Compound	Space group	System	Theory	Theoretical band gap [eV]	measured
orthorhombic LiTaO3	No. 62	-	HSE06@PBE	4.33	LiTaO3 (R3c): band gap 4.7 eV
monoclinic InAl5P6	No. 8	-2% uniaxial strain along [010]	HSE06@PBE	2.27	-
hexagonal K2SeO	No. 186	-	r2SCAN+D4	1.36	-
cubic YOF	No. 216	-	r2SCAN meta-GGA	6.31	YOF (R-3m): band gap 7.2 eV (powder)